Computed values

rhombohedral Y$_{2}$ScInN$_{4}$ (space group R3m) was studied in MACE-MPA-0+D3(BJ) (machine-learned potential), where its single-crystal elastic constant C44 equals 102.9 GPa, its ν (Hill average) equals 0.238, its aggregate compressional wave velocity V$_{P}$ equals 7.191 km/s, its aggregate shear-wave velocity V$_{S}$ equals 4.218 km/s and its Debye temperature Θ$_{D}$ from the average sound velocity equals 589.1 K.

Within PET-OMat-S (machine-learned potential), CrFeNi2P2 (space group P-62m) is found to have a single-crystal elastic constant C44 of 94.09 GPa.

Within PET-OMAD-S (machine-learned potential), trigonal Hg$_{2}$ZnS$_{2}$Se (space group P3m1) (keeping the Cd$_{2}$ZnS$_{2}$Se lattice) is found to have a single-crystal elastic constant C44 of 16.68 GPa, a ν (Hill average) of 0.370, an aggregate compressional wave velocity V$_{P}$ of 3.483 km/s, an aggregate shear-wave velocity V$_{S}$ of 1.581 km/s and a Debye temperature Θ$_{D}$ from the average sound velocity of 184.2 K.

Mg6ZnSe7 (space group R-3m) was studied in MACE-MPA-0 (machine-learned potential), where its single-crystal elastic constant C44 equals 35.99 GPa.

Within GFN1-xTB (tight binding), wurtzite InN is found to have a single-crystal elastic constant C44 of 22.85 GPa, a ν (Hill average) of 0.335, an empirical Vickers hardness estimate of 4.313 GPa, an aggregate compressional wave velocity V$_{P}$ of 4.326 km/s, an aggregate shear-wave velocity V$_{S}$ of 2.157 km/s and a Debye temperature Θ$_{D}$ from the average sound velocity of 277.9 K. When it is measured, the nanoindentation hardness is 8.8 GPa (295 K, nanoindentation on the basal faces) and the Debye temperature is 660 K (calorimetric, fit over narrow temperature range, heat capacity Debye fit). When InN (P63mc) is measured, the C44 is 55 GPa (film, grazing-incidence inelastic x-ray scattering).

wurtzite InSb (space group P63mc) was studied in PBE (remark: doubtful), where its single-crystal elastic constant C44 equals 15.42 GPa, its ν (Hill average) equals 0.283, its empirical Vickers hardness estimate equals 2.798 GPa, its aggregate compressional wave velocity V$_{P}$ equals 3.392 km/s, its aggregate shear-wave velocity V$_{S}$ equals 1.867 km/s and its Debye temperature Θ$_{D}$ from the average sound velocity equals 186.0 K. Experimentally, InSb (F-43m) has a microindentation hardness of 225 kgf/mm², a longitudinal speed of sound of 3.8 km/s, a transverse speed of sound of 1.91 km/s (293 K) and a Debye temperature of 202 K. Experimentally, InSb (sphalerite, F-43m) has a Poisson's ratio of 0.27.

Within PET-OMat-S (machine-learned potential), PtNi2CoAl2 (space group P4mm) is found to have a single-crystal elastic constant C44 of 124.5 GPa, a ν (Hill average) of 0.362, an aggregate compressional wave velocity V$_{P}$ of 5.039 km/s, an aggregate shear-wave velocity V$_{S}$ of 2.344 km/s and a Debye temperature Θ$_{D}$ from the average sound velocity of 339.6 K.

tetragonal NaGe$_{5}$ (space group P$\bar{4}$2$_{1}$m) was studied in PET-OMat-S (machine-learned potential), where its single-crystal elastic constant C44 equals 21.75 GPa, its ν (Hill average) equals 0.250, its aggregate compressional wave velocity V$_{P}$ equals 4.103 km/s, its aggregate shear-wave velocity V$_{S}$ equals 2.368 km/s and its Debye temperature Θ$_{D}$ from the average sound velocity equals 280.8 K.

Within PBE, fluorite-type PtSn$_{2}$ is found to have a single-crystal elastic constant C44 of 20.35 GPa.

cubic La$_{3}$Al (space group Pm$\bar{3}$m) was studied in PBEsol, where its single-crystal elastic constant C44 equals 29.12 GPa, its ν (Hill average) equals 0.277, its aggregate compressional wave velocity V$_{P}$ equals 3.420 km/s, its aggregate shear-wave velocity V$_{S}$ equals 1.901 km/s and its Debye temperature Θ$_{D}$ from the average sound velocity equals 204.8 K. Experimentally, La3Al (Pm-3m) has a Debye temperature of 160 K (single crystal, calorimetric, T^3 term of the low-temperature heat capacity in 5 T).

trigonal GaBAsSb (space group P3m1) was studied in SevenNet-l3i5 (machine-learned potential) (remark: doubtful: the cell is unstable against strain in DFT), where its single-crystal elastic constant C44 equals 12.55 GPa.

Within r²SCAN, cubic LiAuGa$_{2}$ (space group Fm$\bar{3}$m) is found to have a single-crystal elastic constant C44 of 38.56 GPa and a ν (Hill average) of 0.421.